First-principles data

compound	symmetry	case	method	remark	result	lab value
ScSbSe2Te	R3m	-	HSE06 hybrid DFT	-	computed VBM–CBM gap 1.4 eV	-
ordered AgCl0.5Br0.5	#166	-	WC	-	computed VBM–CBM gap 0.6 eV	-
ordered AlAs0.25Sb0.75	#65	-	DFT-LDA	-	DOS near EF (about ±0.2 eV) 0.445 states/eV per atom	-
W-Ru compound WRu	#123	-	DFT (PBEsol)	-	Debye temperature from elastic constants 408.1 K	-
Al4SSe2Te	-	sheet	PET-OMAD-S+D3(BJ) (machine-learned potential)	without LO-TO splitting	ω_max(Γ) 455 cm⁻¹	-
clinopyroxene GeMgO3	#15	under an applied pressure of 4.5 GPa	PET-MAD-S 1.6+D3(BJ) (machine-learned potential)	-	atomic volume 10 Å³ per atom	GeMgO3 (C2/c) at ambient pressure: volume 10.88 Å³/atom (293 K, diffraction)
C2HfSi	#186	-	r2SCAN meta-GGA	-	mean high-frequency relative permittivity 11.05	-
Mo2S3Te	P3m1	-	DFT-LDA	-	computed direct band gap 1.002 eV	-